Calculated properties

L12 MnPt3 in Pm-3m
functional: MACE-MPA-0 (machine-learned potential)
volume: 15 Å³/atom
experiment: volume = 14.83 Å³/atom (diffraction)

MgSnS2 in P4/mmm, constrained to the MgSnSe2 lattice
functional: revPBE
density of states within about 0.2 eV of the Fermi level: 0.035 states/eV per atom

ordered TiS1.5Se0.5, 2D form, uniaxially strained by -2% along a shortest lattice vector
functional: DFT (r2SCAN)
ionization energy: 6.2 eV

MoTi2Al6 in C222
functional: SCAN
volume: 16 Å³/atom

WTe2, 2D form, biaxially strained in plane by +1.6%
functional: DFT (r2SCAN)
calculated band gap: 0.0 eV

ordered In0.5Ga0.5S in P6_3mc, biaxial ε∥ = +1.5%, (0001) plane
functional: PET-MAD-S 1.6+D3(BJ) (machine-learned potential)
energy relative to the unstrained cell: 3.732 meV/atom
mean in-plane stress, positive in tension: 1.618 GPa

TaSi in Cmmm
functional: DFT (PBE)
lowest optical phonon at the zone centre (negative if imaginary): -106.1 cm⁻¹

In3AlSb3As in Pm, +3.6% axial strain in the [010] direction
functional: hybrid DFT (HSE06)
remark: doubtful: the gap is so narrow that the bands may be crossed or inverted
calculated smallest direct gap: 0.137 eV

Ba3SiS in Pm-3m
functional: DFT (PBE)
bulk modulus: 27 GPa

Cd2Mn2O7 in Fd-3m
functional: DFT (PBE)
density of states within about 0.4 eV of the Fermi level: 0.440 states/eV per atom
spin polarisation near the Fermi level: 95.63 %
largest spin moment on one atom: 1.897 μB

CaMn3Zr4O12 in Im-3
functional: PBE+U
net magnetic moment: 0.2 μB/atom

CrGaS2Cl2, 2D form, constrained to the CrGaS2Br2 lattice
functional: hybrid DFT (HSE06)
remark: doubtful
ionization energy: 7.1 eV

Hf3ZrS3Se5 in P3m1
functional: LAK
remark: doubtful: it includes the strain energy of another functional's geometry
formation energy: -1.6 eV/atom

TiO2 in P6_222
functional: DFT (PBE)
volume: 20 Å³/atom
experiment: TiO2 (P42/mnm): volume = 10.40 Å³/atom (diffraction)

GaP, constrained to the GaAs lattice
functional: DFT (LDA)
remark: without LO-TO splitting
highest zone-center phonon frequency: 324 cm-1
experiment: unstrained GaP (F-43m): highest zone-centre phonon = 366 cm⁻¹ (300 K, infrared reflectivity)

wurtzite ZnS
functional: DFT (PBE)
shear modulus (Hill average): 32.67 GPa
Young's modulus (Hill average): 84.80 GPa
elastic constant C11: 116.0 GPa
elastic constant C12: 52.02 GPa
elastic constant C13: 39.25 GPa
experiment: shear modulus = 33.3 GPa (single crystal), Young's modulus = 87.3 GPa (single crystal), C11 = 131.2 GPa, C12 = 66.3 GPa, C13 = 46 GPa (single crystal, ultrasonic)

Ga5C3N in P6_3mc, constrained to the Al5C3N lattice
functional: DFT (PBE)
calculated smallest direct gap: 0.642 eV

ZrTi3N4 in Pm-3m
functional: DFT (PBEsol)
formation energy: -1.9 eV/atom

NaCl-type HfC, biaxial ε∥ = +1%, (001) plane
functional: DFT (PBE)
volume: 13 Å³/atom

Ba2FeTaO6 in P4/mmm
functional: DFT (PBE)
remark: doubtful: it includes the strain energy of another functional's geometry
formation energy: -2.5 eV/atom

paraelectric LiNbO3, biaxial ε∥ = +1.5%, (0001) plane
functional: PET-OMAD-S (machine-learned potential)
energy relative to the unstrained cell: 3.696 meV/atom
mean in-plane stress, positive in tension: 3.651 GPa

Co3Fe in Pm-3m
functional: PW91
density of states within about 0.2 eV of the Fermi level: 1.020 states/eV per atom
spin polarisation near the Fermi level: -67.57 %
largest spin moment on one atom: 2.595 μB

Bi3Sb3Se2STe6, 2D form, +1.5% in-plane uniaxial strain perpendicular to the shortest lattice vector
functional: DFT (PBE)
mean distance to the nearest neighbour: 2.959 Å
height between the outermost atoms: 7.343 Å
shortest distance from S to its first shell of neighbours: 2.668 Å
longest distance from S to its first shell of neighbours: 2.750 Å
transverse strain in the plane: -0.484 %

rock-salt NaF in Fm-3m, +1.5% biaxial strain in the (111) plane
functional: PET-OMat-S (machine-learned potential)
energy relative to the unstrained cell: 1.545 meV/atom
mean in-plane stress, positive in tension: 1.265 GPa

gamma-TiAl
functional: revTPSS
density of states within about 0.2 eV of the Fermi level: 0.861 states/eV per atom
mean Fermi velocity: 3.823 10⁵ m/s

TiTaRuCo in P4mm
functional: PET-OMat-S (machine-learned potential)
elastic constant C44: 78.41 GPa
Poisson's ratio (Hill average): 0.335
longitudinal speed of sound in a polycrystal: 5.221 km/s
transverse speed of sound in a polycrystal: 2.600 km/s
elastic Debye temperature: 354.9 K

clinoenstatite (MgSiO3), biaxial ε∥ = -1.6%, (010) plane
functional: mBJ
mean electron effective mass: 0.50 m_e

Ba2LaTaO6 in C2/m, biaxial ε∥ = -1%, (001) plane
functional: DFT (PBEsol)
longest distance from O to its first shell of neighbours: 2.004 Å
strain normal to the (001) plane: 1.029 %

HfSi3C2Ge2 in Pmm2
functional: PET-MAD-S 1.6 (machine-learned potential)
volume: 16 Å³/atom

Al3Ti2 in R-3m
functional: EAM (force field)
lowest optical phonon at the zone centre (negative if imaginary): 54.64 cm⁻¹

rock-salt NiO
functional: DFT (PBEsol)
remark: not the ground state
density of states within about 0.2 eV of the Fermi level: 0.886 states/eV per atom
mean Fermi velocity: 3.660 10⁵ m/s
spin polarisation near the Fermi level: -20.88 %
largest spin moment on one atom: 0.912 μB
experiment: ordered moment = 2 μB (for Ni, bulk)

ErCoAuB2 in I-4m2
functional: MACE-MPA-0 (machine-learned potential)
remark: without LO-TO splitting
highest zone-center phonon frequency: 454 cm-1